{"formula": "orthorhombic OsB2", "sg": "Pmmn", "case": "+2.4% biaxial strain in the (010) plane", "xc": "PBEsol", "d_max from Os to its first coordination shell [Å]": 2.338, "out-of-plane strain normal to (010) [%]": -1.530}
{"formula": "wurtzite MgS", "sg": "P63mc", "xc": "PBEsol", "cell volume per atom [Å^3/atom]": 23, "expt.": "MgS (Fm-3m): volume = 17.61 Å³/atom (diffraction)"}
{"formula": "Pb₂SnSSe₂", "sg": "I4mm", "xc": "r2SCAN", "unit-cell parameter a [Å]": 4.288, "lattice constant c [Å]": 18.33, "theoretical density [g/cm^3]": 7.125, "avg. NN distance rNN [Å]": 2.884}
{"formula": "rocksalt niobium monocarbide", "case": "pressure: 3 GPa", "xc": "PET-MAD-S 1.6 (machine-learned potential)", "cell volume per atom [Å^3/atom]": 11, "expt.": "NbC (Fm-3m) at ambient pressure: volume = 11.16 Å³/atom (diffraction)"}
{"formula": "ScGaN₂", "sg": "P3m1", "case": "biaxially strained by -3% in the (0001) plane", "xc": "PBEsol", "unit-cell parameter a [Å]": 3.258, "lattice constant c [Å]": 5.393, "theoretical density [g/cm^3]": 4.780, "avg. NN distance rNN [Å]": 1.969, "shortest Ga nearest-neighbour distance [Å]": 1.943, "d_max from Ga to its first coordination shell [Å]": 1.976}
{"formula": "HfZrBSi", "sg": "P4/mmm", "xc": "r2SCAN", "lowest optical phonon frequency at Γ (imaginary shown as negative) [cm^-1]": 113.3, "phonon-induced electrical resistivity parallel to the basal plane at 300 K [micro-ohm cm]": 11.79, "e-ph resistivity at 300 K (I ∥ c) [micro-ohm cm]": 12.45, "λ": 0.370, "electron mean free path λ (300 K) [nm]": 11.08}
{"formula": "TiSiC₂", "sg": "P3m1", "case": "+2% uniaxial deformation along [0001], cell otherwise fixed", "xc": "HSE06", "calculated minimum vertical band gap [eV]": 1.748}
{"formula": "CaAuSb", "sg": "F-43m", "xc": "PET-OMAD-S (machine-learned potential)", "remark": "without LO-TO splitting", "highest Γ-point phonon frequency [cm^-1]": 201}
{"formula": "B3 beryllium selenide", "xc": "PBEsol", "c44 [GPa]": 66.91, "Poisson's ratio νH in the Hill approximation": 0.224, "aggregate compressional wave velocity VP [km s⁻¹]": 5.911, "transverse wave speed cT in a polycrystalline solid [km s⁻¹]": 3.524, "Debye temperature from elastic constants [K]": 452.4}
{"formula": "rocksalt magnesia", "case": "biaxially strained by +1% in the (110) plane", "xc": "PBE+D3", "remark": "doubtful", "strain energy per atom [meV atom⁻¹]": 2.158, "average in-plane normal stress (+ tensile, − compressive) [GPa]": 3.642}
{"formula": "rutile magnesium fluoride", "case": "-2% [001] uniaxial strain", "xc": "PBE", "calculated E_gap [eV]": 7.1, "expt.": "unstrained MgF2 (P42/mnm): band gap = 12.0 eV"}
{"formula": "D022 tantalum trialuminide", "xc": "PBEsol", "unit-cell parameter a [Å]": 3.829, "lattice constant c [Å]": 8.502, "theoretical density [g/cm^3]": 6.978, "avg. NN distance rNN [Å]": 2.707, "expt.": "a = 3.842, c = 8.553 Å (diffraction), density = 7.02 g/cm³ (298 K)"}